First-principles data

scandium bismuth aluminum oxide (Sc2BiAlO6) in R-3 by MACE-MPA-0 (machine-learned potential) => bulk modulus 143 GPa
LiBC5 in Amm2 by PET-MAD-S 1.6 (machine-learned potential) => bulk modulus 135 GPa
magnesium zinc selenide (MgZnSe2) in P3m1 by PET-OMat-S+D3(BJ) (machine-learned potential) => bulk modulus 55 GPa
aluminum indium fluoride (Al2InF9) in P-3m1 by DFT-PBEsol => bulk modulus 115 GPa
CuNi3Sn2 in Immm by MACE-MPA-0 (machine-learned potential) => bulk modulus 118 GPa
Bi2Sb2Te5Se in Pm by PET-OMAD-S+D3(BJ) (machine-learned potential) => bulk modulus 46 GPa
IrCo2Ni in P3m1 by PET-OMat-S (machine-learned potential) => bulk modulus 218 GPa
InGaAl2As2Sb2 in Fmm2 by PET-OMAD-S (machine-learned potential) => bulk modulus 54 GPa
Ga2Al3As4Sb in R3m by MACE-MPA-0 (machine-learned potential) => bulk modulus 68 GPa
intermetallic Ag2NiSn in Pmn2_1 by PET-OMat-S (machine-learned potential) => bulk modulus 98 GPa
ZrPI in P3m1 by r²SCAN+rVV10 => bulk modulus 30 GPa
In3P2As in Imm2 by DFT (LDA) => bulk modulus 67 GPa
BiSb3Te6 in Pm by PET-OMat-S+D3(BJ) (machine-learned potential) => bulk modulus 30 GPa; vs measured: BiSb3Te6 (alloy, R-3m): bulk modulus 39 GPa (ultrasonic pulse-echo)
strontium palladium gold germanide (Sr2Pd3AuGe4) in C222 by PET-MAD-S 1.6 (machine-learned potential) => bulk modulus 78 GPa
aluminum indium sulfide (Al3InS6) in R3 by DFT-PBEsol => bulk modulus 96 GPa
Al2NP in R3m by PET-OMat-S (machine-learned potential) => bulk modulus 110 GPa
Li4CuAgAu2O4 in Fmm2 by SevenNet-0 (machine-learned potential) => bulk modulus 61 GPa
In2SiGeO7 in Cm by SevenNet-l3i5+D3(BJ) (machine-learned potential) => bulk modulus 129 GPa
magnesium lead sulfide (MgPb7S8) in P2/m by PET-OMAD-S (machine-learned potential) => bulk modulus 54 GPa
diamond cubic Si in Fd-3m by WC => bulk modulus 94 GPa; vs measured: bulk modulus 98.8 GPa (300 K)
tantalum niobium telluride (TaNbTe8) in P422 by DFT-PBE => bulk modulus 34 GPa
magnesium zinc oxide (MgZn4O5) in Cm by SevenNet-0 (machine-learned potential) => bulk modulus 126 GPa
scandium aluminum nitride (Sc3Al2N5) in Immm by PET-OMat-S (machine-learned potential) => bulk modulus 206 GPa
BiSbSeTe2 in R3m by SevenNet-0+D3(BJ) (machine-learned potential) => bulk modulus 40 GPa
cubic perovskite CsHgF3 by PET-MAD-S 1.6 (machine-learned potential) => bulk modulus 58 GPa
ScGe2SbTe5 in P3m1 by rVV10 => bulk modulus 41 GPa
intermetallic MnFePdNi in Ama2 by PET-OMat-S (machine-learned potential) => bulk modulus 150 GPa
iron nickel phosphide (Fe3NiP2) in Pmn2_1 by PET-OMat-S (machine-learned potential) => bulk modulus 211 GPa
AlGa5As4Sb2 in P1 by PET-OMat-S (machine-learned potential) => bulk modulus 54 GPa
V4Co2Ni2Si3Ge in Fmm2 by SevenNet-l3i5 (machine-learned potential) => bulk modulus 224 GPa
WMoS2Se2 in Pm by SevenNet-l3i5+D3(BJ) (machine-learned potential) => bulk modulus 52 GPa
aluminum indium fluoride (AlIn2F9) in P-3m1 by DFT-PBEsol => bulk modulus 103 GPa